Calculated properties

| Compound | Symmetry | Theory | Computed band gap Eg [eV] | experimental value |
|---|---|---|---|---|
| La3YMn4Si4 | P4mm | r2SCAN | 0.0 | - |
| monoclinic BaGdCl₅ | C2/c | HSE06 | 5.2 | - |
| orthorhombic H₂S | Pbcm | DD-r²SCANH | 7.4 | - |
| tetragonal SrSnO₃ | I4/mcm | HSE06 | 3.5 | SrSnO3 (Pnma): band gap = 3.9 eV (powder, 295 K, UV-Vis-NIR reflectance) |